r²SCAN run on ordered ZnSe0.375Te0.625 [P3m1, no. 156] finished: formation energy per atom = -0.6 eV atom⁻¹
r²SCAN run on scheelite SrWO4 finished: hole conductivity effective mass (directional harmonic mean) = 2.510 mₑ
SevenNet-l3i5+D3(BJ) (machine-learned potential) run on Ba3Mg2Cu2Bi4 [P-3m1, no. 164] finished: lowest zone-centre optic mode frequency (negative when imaginary) = 27.76 cm-1
r²SCAN run on V3Co2 [C2/c, no. 15], cell parameters taken from Mn3Co2 finished: density of states within about 0.2 eV of the Fermi energy = 1.054 states/eV per atom
PBEsol+D3(BJ) run on CeGa [Cmcm, no. 63] finished: density of states within about 0.2 eV of the Fermi energy = 2.999 states/eV per atom, average Fermi velocity = 0.890 10⁵ m/s, near-E_F spin polarization = 63.23 %, largest atomic spin magnetic moment = 0.613 μ_B
GGA-PBEsol run on Na2PtC6N6 [P-31m, no. 162] finished: G_H = 9.04 GPa, polycrystalline Young's modulus (Hill) = 23.58 GPa, C11 = 24.94 GPa, C12 = 13.42 GPa, C13 = 18.66 GPa
HSE06+D3 run on C10H12O8 [P-1, no. 2], at p = 2 GPa finished: lattice constant a = 4.730 Å, lattice constant b = 6.955 Å, c-axis lattice parameter = 8.361 Å, mass per unit volume = 1.677 g/cm3, average nearest-neighbor distance = 1.165 Å, shortest center-to-vertex distance in the C coordination polyhedron = 1.081 Å
DD-r²SCANH run on α-Si3N4, +5.4% [0001]/[11-20] shear strain finished: calculated band-gap energy = 7.0 eV [experiment: unstrained Si3N4 (P31c): optical gap = 5.6 eV (powder, diffuse reflectance edge)]
SevenNet-l3i5 (machine-learned potential) run on SrLaZn2Si2 [P-3m1, no. 164], (0001) plane strained biaxially by +1.5% finished: strain energy = 3.693 meV atom⁻¹, average in-plane stress (tensile positive) = 1.634 GPa
HSE run on bcc V, uniaxial strain ∥ [111]: +1.5% finished: density of states within about 0.2 eV of the Fermi energy = 1.304 states/eV per atom, average Fermi velocity = 5.252 10⁵ m/s, strain energy = -1.027 meV atom⁻¹, uniaxial stress σ (positive in tension) = -0.744 GPa
AM05 run on Pd6AgAl2 [Fmmm] (remark: doubtful: it includes the strain energy of another functional's geometry) finished: formation energy per atom = -0.5 eV atom⁻¹
HSE12s run on FeIr6Cu [P4/mmm, no. 123], uniaxial strain ∥ [110]: -1.2% finished: net spin moment = 0.9 Bohr magnetons per atom